Simulation summary

gallium aluminum arsenide (GaAl₅As₆) (space group Pmm2), +3% biaxial strain in the (001) plane, other dimensions held by HSE06@PBE -> computed VBM–CBM gap 1.6 eV
SnGe₂SiO₈ (space group Pmmm), -2% uniaxial strain along [010] by PBE -> computed VBM–CBM gap 1.3 eV
CsLaZr2O6 (space group Amm2), -2% uniaxial strain along [010] by BLYP -> computed VBM–CBM gap 3.2 eV
wurtzite InAs (space group P6₃mc) by PBE0 -> computed VBM–CBM gap 1.2 eV [expt.: InAs (wurtzite, P63mc): band gap = 0.48 eV (nanostructure, 10 K, polarized photocurrent spectroscopy)]